First-principles data

Hf2NbTiN4 (Pmm2) was studied in HSE06, where its calculated VBM–CBM gap equals 0.0 eV. Within r2SCAN+rVV10, CuIr2 (P-3m1) is found to have a V/N of 13 Å³/atom. PtTeClF (P-1) was studied in GAM (remark: doubtful: it includes the strain energy of another functional's geometry), where its enthalpy of formation equals -0.9 eV per atom. Within HISS, TiIrP (F-43m) (P = 2 GPa) is found to have a V/N of 16 Å³/atom. Within PBEsol, TaSb4 (C2/c) (in the VSb4 lattice) is found to have an average nearest-neighbor distance of 2.681 Å and a mean Ta-site bond distance (CN = 6) of 2.713 Å. Within AM05, Ba2CaSnTe4 (P2/m) is found to have an enthalpy of formation of -1.3 eV per atom. GdYIr3Ga (R3m) was studied in PET-OMat-S (machine-learned potential), where its elastic stiffness constant C44 equals 37.18 GPa, its Hill-averaged Poisson ratio equals 0.338, its polycrystalline longitudinal elastic wave velocity vl equals 4.170 km/s, its transverse sound velocity vt of the polycrystalline aggregate equals 2.064 km/s and its Debye temperature derived from elastic moduli equals 262.1 K. YAg2Al (P63/mmc) (on the lattice of YPd2Al) was studied in r2SCAN, where its average nearest-neighbor distance equals 2.700 Å and its mean Ag-site bond distance (CN = 11) equals 2.871 Å. Within r2SCAN, tin dioxide (Pnma) (remark: without LO-TO splitting) is found to have a top zone-centre optical mode of 652 cm-1. As measured, SnO2 (rutile, P42/mnm) has a highest zone-centre phonon of 776 cm⁻¹ (B2g Raman). AlPS2Se2 (P1) was studied in B1WC, where its calculated Eg (direct) equals 3.204 eV. Na2SiGeH6 (Pm) was studied in r2SCAN, where its theoretical density equals 1.878 g/cm^3, its average nearest-neighbor distance equals 1.741 Å, its a equals 4.451 Å, its cell length b equals 4.954 Å, its lattice parameter c equals 6.166 Å and its lattice parameter β (conventional cell) equals 96.62 deg. Within r2SCAN0, Ba2CaTe3 (P-3m1) is found to have a calculated VBM–CBM gap of 3.1 eV. ZrNbAl4 (F-43m) was studied in PET-OMat-S (machine-learned potential), where its incompressibility equals 120 GPa. Within r2SCAN+SOC, In2B2AsP3 (Pm) is found to have a V/N of 18 Å³/atom. Within vdW-DF3-opt1, SrMgO2 (P3121) is found to have an elastic stiffness constant C13 of 58.28 GPa, an elastic stiffness constant C33 of 143.3 GPa, an elastic stiffness constant C44 of 36.83 GPa, a Hill-averaged Poisson ratio of 0.317, a polycrystalline longitudinal elastic wave velocity vl of 6.099 km/s and a transverse sound velocity vt of the polycrystalline aggregate of 3.160 km/s. Within PBEsol, Mg3Cd3Se2Te4 (P3m1) ((0001) biaxial strain, ε = -1%) is found to have a strain energy per atom of 1.369 meV atom⁻¹ and an average of the two in-plane principal stresses (tension taken as positive) of -0.706 GPa. Within G0W0+BSE, NaBaSeF (P4/nmm) is found to have a refractive index at 589 nm including excitonic effects of 2.006. ZrAgIn (P63/mmc) was studied in HSE06, where its density of states within about 0.2 eV of the Fermi energy equals 0.569 states/eV per atom, its VRH shear modulus G equals 55.35 GPa, its aggregate Young's modulus Y (VRH) equals 140.6 GPa, its Hill-averaged Poisson ratio equals 0.270, its polycrystalline longitudinal elastic wave velocity vl equals 4.558 km/s and its transverse sound velocity vt of the polycrystalline aggregate equals 2.557 km/s. Within HSE12s, Ti3Au (P4/mmm) is found to have a density of states within about 0.2 eV of the Fermi energy of 0.574 states/eV per atom and a Fermi-surface average of vF of 2.796 10⁵ m/s. Within PET-OMat-S (machine-learned potential), MnAu5 (P-62m) (+4.5% shear deformation between [0001] and [1-100]) (remark: without LO-TO splitting) is found to have a top zone-centre optical mode of 159 cm-1. Y2O2BrI (P4mm) was studied in HSE06+D3, where its lowest zone-center optical phonon frequency (negative if imaginary) equals 55.07 cm-1. CoAgTe4 (P2/m) (at 1 GPa) was studied in r2SCAN+SOC, where its V/N equals 25 Å³/atom. Hf3TaSe6Te2 (P2/m) was studied in HSE06+D3(BJ), where its calculated VBM–CBM gap equals 0.0 eV. Within PBEsol, BaZn2Ni (R-3m) is found to have a mean ρ0 × λ over crystal directions of 13.36 10⁻¹⁶ Ω m², a basal-plane ρλ of 10.67 10⁻¹⁶ Ω m², a ρλ product along [001] of 27.05 10⁻¹⁶ Ω m², a Hill-averaged Poisson ratio of 0.352, a polycrystalline longitudinal elastic wave velocity vl of 3.536 km/s and a transverse sound velocity vt of the polycrystalline aggregate of 1.690 km/s. RhAg3Zn4 (P4/mmm) was studied in r2SCAN, where its V/N equals 15 Å³/atom. Hf2PbAs3 (P-4m2) was studied in LDA, where its V/N equals 20 Å³/atom. Hg2Zn3S3Te2 (Cm) was studied in PET-OMat-S (machine-learned potential), where its VRH shear modulus G equals 20.77 GPa, its aggregate Young's modulus Y (VRH) equals 54.62 GPa, its highest Γ-point phonon frequency of the simulation cell equals 294.8 cm-1, its Hill-averaged Poisson ratio equals 0.315, its polycrystalline longitudinal elastic wave velocity vl equals 3.568 km/s and its transverse sound velocity vt of the polycrystalline aggregate equals 1.855 km/s. Within PBEsol, NbW4MoC6 (P-6m2) is found to have an enthalpy of formation of -0.2 eV per atom. Within N12, Li2AlIrO4 (P2/m) is found to have an enthalpy of formation of -1.8 eV per atom. AuCuF6 (R-3) (+4.5% shear deformation between [0001] and [11-20]) was studied in PET-MAD-S 1.6 (machine-learned potential), where its lowest zone-center optical phonon frequency (negative if imaginary) equals 87.83 cm-1. AuP (Imma) was studied in PBEsol+D3(BJ) (remark: doubtful: it includes the strain energy of another functional's geometry), where its enthalpy of formation equals 0.0 eV per atom. silver gallium telluride (I-42d) was studied in PET-OMAD-S (machine-learned potential), where its incompressibility equals 46 GPa. In experiments on it, the bulk modulus is 41.21 GPa (powder).